r²SCAN run on GdIn [#221] (remark: doubtful) finished: electronic density of states near the Fermi level (within about 0.2 eV) = 0.645 states/eV per atom, spin polarisation in the vicinity of the Fermi level = 24.15 %
PBEsol run on CoIn₃ [#136] finished: cell volume per atom = 20.3 Å3/atom; vs expt.: volume 20.68 Å³/atom (diffraction)
PBEsol run on Sr₂TiSnO₆ [#87] finished: conduction-band effective mass = 0.60 m_e
HSE06 run on indium antimonide-I, under biaxial strain of +2% in the (111) plane (remark: doubtful: the gap is so narrow that the bands may be crossed or inverted) finished: calculated min. direct gap = 0.101 eV; vs expt.: unstrained InSb (zincblende, F-43m): band gap 0.18 eV (298 K)
r²SCAN run on BaSrTi2O6 [Fm-3m] (remark: doubtful: it includes the strain energy of another functional's geometry) finished: heat of formation = -3.43 eV per atom
PET-OMat-S (machine-learned potential) run on CrReO₆ [#99] (remark: doubtful: it relaxed to a cell whose proportions differ from the given one's by over 8%) finished: Voigt–Reuss–Hill shear modulus = 32.51 GPa, VRH Young's modulus = 78.16 GPa, C11 = 219.8 GPa, C12 = 86.51 GPa, C13 = 17.97 GPa, C33 = 10.62 GPa
PBE0@PBE run on SnHfO3 [Pm-3m], at 12 GPa finished: calculated min. direct gap = 3.312 eV
PBE run on In₄C₂Ge [#160] finished: electronic density of states near the Fermi level (within about 0.2 eV) = 0.300 states/eV per atom
PBE run on TaW₄GeSi₉ [#107], under biaxial strain of -0.5% in the (001) plane finished: lattice strain perpendicular to the (001) planes = 0.200 %
LAK run on NaHTeO4 [P21/c] finished: conduction-band effective mass = 0.52 m_e
GW (G0W0 from PBE) run on ordered Ge₀.₅Si₀.₅O₂ [#4] finished: calculated bandgap = 7.30 eV
PET-OMAD-S (machine-learned potential) run on Mg2ZnO3 [P-3m1], -1% biaxial strain in the (0001) plane finished: cell volume per atom = 11.0 Å3/atom
LDA+U run on SrCaTi₂O₆ [#123] finished: conduction-band effective mass = 0.61 m_e
LDA run on AgSe [#66] finished: heat of formation = 0.03 eV per atom
PBE+D3 run on silver indium oxide (AgInO₂) [#166] (remark: doubtful: it includes the strain energy of another functional's geometry) finished: heat of formation = -0.96 eV per atom
PBE run on Heusler MnFe₂Al [#225] finished: D_calc = 6.996 g/cm^3, ⟨dNN⟩ = 2.462 angstrom, unit cell dimension a = 5.686 angstrom, average Mn-site bond length (8 nearest neighbors) = 2.462 angstrom; vs expt.: a = 5.816 Å (experiment)
rigid-ion Morse (force field) run on Ba₂TiSnO₆ [#123], under biaxial strain of +1.5% in the (001) plane finished: cell volume per atom = 13.7 Å3/atom
SCAN run on Hf2TiRuN4 [Pmmm], at 6 GPa finished: cell volume per atom = 10.4 Å3/atom
PET-MAD-S 1.6 (machine-learned potential) run on Ga4Al2P5As [Pmm2] finished: heat of formation = -0.57 eV per atom
vdW-DF-C09 run on rhombohedral perovskite potassium niobate, initial space group R3c (remark: doubtful: it includes the strain energy of another functional's geometry) finished: heat of formation = -2.85 eV per atom; vs expt.: KNbO3 (orthorhombic perovskite, Amm2): formation enthalpy -1336 kJ/mol (powder, 298 K, oxide melt solution calorimetry with thermochemical cycle)
PBE+D3 run on HgZn₅S₄Se₂ [#8], under biaxial strain of +0.5% in the (001) plane finished: calculated min. direct gap = 1.132 eV
GFN1-xTB (tight binding) run on LiTi8O13 [R-3], at 2 GPa finished: electronic density of states near the Fermi level (within about 0.4 eV) = 0.976 states/eV per atom
PBE run on Zn₂SbBr [#166] finished: electronic density of states near the Fermi level (within about 0.2 eV) = 0.285 states/eV per atom, mean Fermi velocity ⟨vF⟩ = 7.745 10⁵ m/s
GFN1-xTB (tight binding) run on 4H-silicon carbide, under biaxial strain of +1% in the (112̄0) plane finished: strain-induced change in total energy = 3.164 meV/atom, direction-averaged in-plane stress σip (positive for tension) = 4.439 GPa